| formula | symmetry | system | method | result | observed |
|---|---|---|---|---|---|
| ZnCdSi₂As₄ | P222₁ | - | r2SCAN+rVV10 | formation energy -0.2 eV/atom | - |
| Ta₂SrCs₂O₇ | C2/c | - | DFT (r2SCAN) | ρ_calc 5.48 g/cm3; E_compound − E_competing phases 110 meV/atom; E_coh per atom 6.10 eV/atom | - |
| Na3PSe2S2 | Fmm2 | - | DFT (r2SCAN) | optical permittivity ε_opt 4.35 | - |
| ZrCaSe₂ | R3̄m | - | r2SCAN, from the optical spectrum | ħω_p (Drude) 4.30 eV | - |
| NbBO4 | I41/amd | - | PBEsol, Reuss's bound at 300 K | bulk modulus in the Reuss approximation at room temperature calculated with the PBEsol functional 257 GPa | - |
| TeSeO4 | P-4 | window: 400 1000 | DFT (r2SCAN) | wavenumber of the most intense Raman band in the 400–1000 cm⁻¹ region 586 cm^-1; Raman scattering efficiency of the strongest peak in the 400–1000 cm⁻¹ range 505.8 10⁻⁹ per cm and steradian; differential Raman cross-section per unit volume summed over all non-LO lines between 400 and 1000 cm⁻¹ 1662.5 10⁻⁹ per cm and steradian; integrated intensity of the strongest Raman peak between 400 and 1000 cm⁻¹ relative to the whole spectrum 16 %; maximum zone-center phonon frequency without the nonanalytic correction 894 cm^-1 | - |
| Rh₆CaSb₄ | P6̄m2 | - | DFT (r2SCAN) | formation energy -0.6 eV/atom | - |
| YAgO2 | R-3m | temperature: 300, grain: 20, mass of: Ag, mass: 63.5 | Boltzmann equation in r2SCAN, with Ag's mass set to 63.5 | average lattice thermal conductivity at room temperature (BTE, r2SCAN) with the atomic mass of one element changed 15.60 W/m·K; lattice thermal conductivity along the most conductive direction at room temperature (BTE, r2SCAN, atomic mass of one element changed) 18.43 W/m·K; lattice thermal conductivity along the least conductive direction at room temperature (BTE, r2SCAN, one element's atomic mass modified) 14.19 W/m·K; κL,max/κL,min at room temperature (r²SCAN, BTE, mass of one element modified) 1.30; mean phonon thermal conductivity of the isotopically pure crystal at room temperature from the Boltzmann transport equation in r2SCAN, with the mass of one element altered 15.67 W/m·K; average phonon linewidth-to-frequency ratio at room temperature from the r2SCAN Boltzmann transport equation with the mass of one element modified 2.2 % | - |
| PbTl₂Sc₆Y₃C₃ | P3̄m1 | - | DFT (r2SCAN) | formation energy -0.7 eV/atom | - |
| SiS2 | P21/c | - | vdW-DF-cx | formation energy -0.7 eV/atom | SiS2 (Ibam): formation enthalpy -250 kJ/mol (298 K, thermochemical tables) |
| Au₂ScLi | Fm3̄m | - | DFT (r2SCAN) | magnetization M 0.0 μB/atom | - |
| Sr₃OI₄ | P1̄ | - | r2SCAN+rVV10 | volume 35 Å³ per atom | - |
| AlCuSi | F4̄3m | - | anisotropic Eliashberg theory in PBEsol | superconducting critical temperature Tc (anisotropic Migdal–Eliashberg) 0.0 K | - |
| Tc₃ReZr₂ | P6₃/mmc | - | linear response in r2SCAN | λ 1.15 | - |
| Nb₃Li₂Si₄ | Amm2 | - | DFT (r2SCAN) | ρ_calc 5.20 g/cm3; E_compound − E_competing phases 167 meV/atom; E_coh per atom 4.92 eV/atom; electronic DOS g(EF) 0.49 per eV per atom | - |
| IrPtB | P-3m1 | - | DFT (r2SCAN) | ρ_calc 18.00 g/cm3; E_compound − E_competing phases 74 meV/atom; E_coh per atom 6.51 eV/atom; electronic DOS g(EF) 0.35 per eV per atom | - |